Within DFT (PBEsol), the (001) surface of α-PbO2-type SnO2 (Pbcn) (5.3 Å film) is found to have an ionization potential (IP) of 7.4 eV. As measured, SnO2 (rutile, P42/mnm) has an ionisation energy of 8.5 eV.